Computed values

formula	space group	system	functional	remark	result	experiment
CsK2Sc(PO4)2	P-3m1	-	r2SCAN	-	volume 14.8 Å³/atom	volume = 14.72 Å³/atom (293 K, diffraction)
CdPtF6	R-3, #148	-	r2SCAN	-	rms displacement at 298 K (Cd, c) 0.115 Å; rms displacement at 298 K (Cd, perpendicular to c) 0.133 Å; rms displacement at 298 K (Pt, c) 0.101 Å; rms displacement at 298 K (Pt, perpendicular to c) 0.115 Å; rms displacement at 298 K (F, c) 0.154 Å; rms displacement at 298 K (F, perpendicular to c) 0.150 Å	-
CuZnF4	C2/c	-	r2SCAN	-	rms displacement along one axis at 0 K (Cu) 0.045 Å; rms displacement along one axis at 0 K (Zn) 0.044 Å; rms displacement along one axis at 0 K (F) 0.064 Å	-
BaPr2Sc2O7	P4_2/mnm, #136	evaluated at temperature T = 600 K	r2SCAN	-	lattice thermal conductivity 2.3 W/(m K); isotopically pure lattice thermal conductivity 2.3 W/(m K); lattice thermal conductivity in 100 nm grains 2.0 W/(m K); lattice thermal diffusivity 0.85 mm²/s; isochoric heat capacity 2.72 MJ/(m³ K); heat capacity weighted anharmonic linewidth percent of frequency 5.9	-
ZnNiF6	R-3, #148	-	r²SCAN+U	-	rms displacement along one axis at 0 K (Zn) 0.042 Å; rms displacement along one axis at 0 K (Ni) 0.036 Å; rms displacement along one axis at 0 K (F) 0.061 Å	-
FeGe	C2/m, #12	evaluated at temperature T = 600 K	r2SCAN	-	frequency below which heat is carried (50%) 75 cm-1; frequency below which heat is carried (90%) 208 cm-1	-
Au3TaTe4	P-43m, #215	-	r²SCAN+rVV10 and r²SCAN	-	elastic constant (C11) 57.0 GPa; elastic constant (C12) 20.1 GPa; elastic constant (C44) 17.2 GPa	-
BiMn(BO3)2	P-1, #2	-	HSE06	-	electronic permittivity 4.42; refractive index 2.10; birefringence 0.231; reflectance below the gap 0.126; electronic polarisability 13.8 Å³ per formula unit	-
Ba2LuBiO6	R-3, #148	-	r2SCAN	-	static permittivity 23.8	-
Ag2HgSiO4	Fmm2	-	r²SCAN with spin–orbit coupling	The undoped crystal's own electrons and holes change the coefficient by 10 μV/K or more up to 10²⁰ per cm³ at 300 K, up to 10²¹ at 600 K and up to 10²¹ at 900 K, and the second set's often at heavier doping and lower temperature too. Those values, of which some even have their sign reversed, hang on the gap, and on giving electrons and holes the same relaxation time. r2SCAN usually makes a gap too narrow. HSE06 gives these bands a gap of 1.09 eV	undoped Seebeck coefficient (300 K) -88 μV/K; undoped Seebeck coefficient (600 K) -85 μV/K; undoped Seebeck coefficient (900 K) -90 μV/K	-
AgAsSe3F6	C2/m, #12	holes	HSE06 with spin–orbit coupling	-	Seebeck coefficient at 900 K (doping 1e+18 per cm³) 771 μV/K; Seebeck coefficient at 900 K (doping 1e+19 per cm³) 572 μV/K; Seebeck coefficient at 900 K (doping 1e+20 per cm³) 374 μV/K; Seebeck coefficient at 900 K (doping 1e+21 per cm³) 181 μV/K	-
ThP	Fm-3m	-	r2SCAN	-	states at Fermi level with spin-orbit coupling 0.59 per eV per atom	-
IrAsS4	C2/m	-	r²SCAN with spin–orbit coupling	The undoped crystal's own electrons and holes change the coefficient by 10 μV/K or more up to 10¹⁹ per cm³ at 600 K and up to 10²⁰ at 900 K, and the second set's often at heavier doping and lower temperature too. Those values, of which some even have their sign reversed, hang on the gap, and on giving electrons and holes the same relaxation time. r2SCAN usually makes a gap too narrow. HSE06 gives these bands a gap of 0.91 eV	undoped conductivity over relaxation time (best conducting, 300 K) 0.0044 ×10¹⁸ per Ω m s; undoped conductivity over relaxation time (best conducting, 600 K) 0.43 ×10¹⁸ per Ω m s; undoped conductivity over relaxation time (best conducting, 900 K) 2.4 ×10¹⁸ per Ω m s; undoped conductivity over relaxation time (second, 300 K) 0.0035 ×10¹⁸ per Ω m s; undoped conductivity over relaxation time (second, 600 K) 0.34 ×10¹⁸ per Ω m s; undoped conductivity over relaxation time (second, 900 K) 1.8 ×10¹⁸ per Ω m s	-
La2Cu2O2SeS	P4mm	-	r2SCAN	-	energy above hull 1 meV/atom; cohesive energy 5.60 eV/atom; density 6.49 g/cm³	-
Nb5Ge	Cmmm, #65	-	r2SCAN	-	phonon-limited resistivity at 300 K 47.0 μΩ cm	-
BiSF	Pnma, #62	-	r²SCAN and r²SCAN+rVV10	-	electronic permittivity 8.06; ionic permittivity 96.6; refractive index 2.84; birefringence 0.201; reflectance below the gap 0.229; electronic polarisability 9.38 Å³ per formula unit	-